With r2SCAN, we obtain for TiVGeC (P6$_3$mc) an ε$_2$^inter(3 eV) of 15 and an ε$_2$^inter(5 eV) of 15.
With r2SCAN, we obtain for Sr3WN3 (P63/m) an electron population outside the atomic regions per formula unit of 0.32.
With r2SCAN, we obtain for LaSc$_2$Zr (P4/mmm) a N(E$_F$) of 1.49 per eV per atom.
With r2SCAN, we obtain for Pd$_6$In$_5$Sn (Cmmm) a Sn 5s electron count per atom (filled states) of 1.3, an E$_F$-referenced center of mass of the occupied Sn 5s partial DOS of -7.97 eV, a Sn 5p electron count per atom (filled states) of 2.6 and an E$_F$-referenced center of mass of the occupied Sn 5p partial DOS of -4.05 eV.
Calculations on RaCN$_2$ (R$\bar{3}$m) with r2SCAN yield a convex hull distance ΔE$_{hull}$ of 13 meV atom⁻¹, an energy of cohesion of 5.51 eV per atom, a ρ$_{calc}$ of 4.99 g/cm³ and a spin-orbit-corrected formation energy per atom of -0.844 eV per atom.
Calculations on Sc$_2$Pt$_3$Al (R$\bar{3}$m) with r2SCAN yield an avg. Im ε$_{inter}$ for λ from 800 to 2500 nm of 32.
Calculations on TlCr3Se5 (C2/m) with r2SCAN yield an incompressibility of 46 GPa.
Calculations on h-MgO (P6$_3$/mmc) with r2SCAN shifted to the HSE06 gap yield a long-wavelength index of refraction of 1.64, an electronic part of the relative permittivity (ε$_{el}$) of 2.69, a 589 nm refractive index of 1.66, a birefringence in the long-wavelength limit of 0.016, a birefringence at 589 nm of 0.016 and a V-number of 50. Experimentally, MgO (Fm-3m) has a refractive index of 1.715 (at 1529.52 nm, 296.45 K). Experimentally, MgO (rocksalt, Fm-3m) has an electronic permittivity of 2.95 (single crystal, 295 K, infrared reflectance).
Calculations on TaNb$_4$Ga$_3$ (I4/mcm) with r2SCAN yield an EFG tensor eigenvalue V$_{zz}$ for Ta of 12.0 ×10²¹ V/m², a quadrupole asymmetry parameter for tantalum of 0.00, a Ta quadrupolar coupling magnitude of 917 MHz, a maximum tantalum nuclear quadrupole resonance (NQR) frequency of 197 MHz, an EFG tensor eigenvalue V$_{zz}$ for Nb of -1.55 ×10²¹ V/m² and a quadrupole asymmetry parameter for niobium of 0.66.
Calculations on IrCs2Cl5F (No. 107) with r2SCAN+rVV10 yield a valence-band effective DOS at 300 K of 2e+20 cm^-3, an energy separation to the next valence band of the same spin of 0.04 eV and an energy separation between the spin-up and spin-down valence-band maxima of 0.24 eV.
Calculations on Ca2Ni4ZnAs3 (P-4m2) with r2SCAN yield a R at λ = 450 nm of 43 %, a R at λ = 550 nm of 53 %, a R at λ = 633 nm of 56 % and a R at λ = 650 nm of 56 %.
Calculations on Al2Ge2O7 (C2/c) with r2SCAN yield a Ge quadrupolar coupling magnitude of 25.6 MHz and a maximum germanium nuclear quadrupole resonance (NQR) frequency of 4.26 MHz.
With r2SCAN, we obtain for AgAl3 (P2/c) a nearest-neighbour bond length d(Ag–Al) of 2.81 Å and an Al–Al nearest-neighbor distance of 2.82 Å.
Calculations on WCrRh$_6$ (P$\bar{6}$m2) with r2SCAN yield an absolute local spin moment on Cr including SOC of 2.67 μ_B.
With r2SCAN, we obtain for HfTiP2 (P-3m1) a stiffness coefficient c$_{11}$ of 233 GPa, a stiffness coefficient c$_{12}$ of 91.0 GPa, a stiffness coefficient c$_{13}$ of 100 GPa, a stiffness coefficient c$_{33}$ of 270 GPa, a stiffness coefficient c$_{44}$ of 136 GPa and a stiffness coefficient c$_{14}$ of -7.0 GPa.
With HSE06, we obtain for Ca3Sc2HfAs6 (C2/m) a calculated band gap E$_g$ of 0.00 eV.
With r2SCAN, we obtain for Au$_8$Ge$_2$Bi (C2/m) a ⟨q$_{Bader}$⟩(Au) of -0.24 e, a ⟨q$_{Bader}$⟩(Ge) of 0.62 e and a ⟨q$_{Bader}$⟩(Bi) of 0.69 e.
Calculations on Sc$_2$HfGaC (P4/mmm) with r2SCAN yield an incompressibility of 124 GPa.
With r2SCAN, we obtain for Mg$_2$Ag$_3$Zn$_3$ (Pmmm) a volume-specific absorption cross-section σ$_{abs}$/V of a small sphere in H₂O (400–700 nm) of 11 μm²/μm³ and a volume-specific absorption cross-section σ$_{abs}$/V of a small sphere in H₂O (700–1350 nm) of 2.6 μm²/μm³.
Calculations on Pd$_2$B (Pnnm) with r2SCAN yield a ⟨q$_{Bader}$⟩(Pd) of -0.10 e and a ⟨q$_{Bader}$⟩(B) of 0.21 e.
Calculations on TiNb14Mo (Cmmm) with r2SCAN yield a Ti 3d electron count per atom (filled states) of 2.7, an E$_F$-referenced center of mass of the occupied Ti 3d partial DOS of -1.32 eV, a Nb 4d electron count per atom (filled states) of 4.2, an E$_F$-referenced center of mass of the occupied Nb 4d partial DOS of -1.68 eV, a Mo 4d electron count per atom (filled states) of 5.3 and an E$_F$-referenced center of mass of the occupied Mo 4d partial DOS of -1.89 eV.
With r2SCAN+rVV10, we obtain for RbCaCdCl$_5$ (C2/c) a Rb 4p electron count per atom (filled states) of 6.0, a centre of gravity of the occupied Rb 4p states with respect to the top of the valence band of -8.18 eV, a Cd 4d electron count per atom (filled states) of 10, a centre of gravity of the occupied Cd 4d states with respect to the top of the valence band of -6.37 eV, a Cl 3p electron count per atom (filled states) of 5.7 and a centre of gravity of the occupied Cl 3p states with respect to the top of the valence band of -0.96 eV.
With HSE06, we obtain for TmMoO$_4$Br (P$\bar{1}$) (remark: 4f levels left out) a calculated min. direct gap of 3.25 eV.
With r2SCAN+rVV10, we obtain for C$_{12}$H$_{17}$BrO$_2$ (P$\bar{1}$) an effective electron mass at 20° to the [1$\bar{1}$$\bar{1}$] direction of 9.4 m0 and an effective electron mass at 12° to the [1$\bar{1}$1] direction of 20 m0.